Simulation summary

1. TlFe5O8 (C2/m): PBE+U formation energy -1.50 eV per atom
2. ZnGdPO (R-3m, #166), uniaxial strain ∥ [1-100]: -0.5%: DFT (PBEsol) lattice constant a 3.868 Å, lattice constant c 30.21 Å, density 6.840 g/cm³, mean distance to the nearest neighbour 2.319 Å, shortest distance from P to its first shell of neighbours 2.358 Å, longest distance from P to its first shell of neighbours 2.520 Å [experimental value: unstrained ZnGdPO (R-3m): a = 3.918, c = 30.531 Å (single crystal, 300 K, single-crystal X-ray diffraction)]
3. GeSc4Te7 (P-3m1, #164), -1.6% equibiaxial strain in (0001): rev-vdW-DF2 energy relative to the unstrained cell 4.243 meV/atom, mean in-plane stress, positive in tension -1.408 GPa
4. IrCo2Ni (P4/mmm): DFT (PBE) (remark: without LO-TO splitting) highest zone-center phonon frequency 240 cm⁻¹
5. GaBNAs (P-6m2, #187): PET-MAD-S 1.6+D3(BJ) (machine-learned potential) lowest optical phonon at the zone centre (negative if imaginary) 28.41 cm⁻¹
6. ordered Ga0.25Al0.75N (Cm, #8), Cm atomic arrangement: r2SCAN meta-GGA energy relative to the Pm order with 38% unlike pairs 0.859 meV/atom
7. Zr2SrBaO6 (Fm-3m, #225): DFT (PBE) density 5.616 g/cm³, mean distance to the nearest neighbour 2.277 Å, lattice constant a 8.413 Å, mean distance from the Zr site to its 6 nearest neighbours 2.103 Å
8. fluorite-type MgF2, under an applied pressure of 16 GPa: DFT (PBEsol) lattice constant a 4.748 Å, density 3.867 g/cm³, mean distance to the nearest neighbour 2.056 Å, shortest distance from Mg to its first shell of neighbours 2.056 Å, longest distance from Mg to its first shell of neighbours 2.056 Å, change in volume -10.35 % [experimental value: MgF2 (P42/mnm) at ambient pressure: density 3.13 g/cm³ (given as specific gravity)]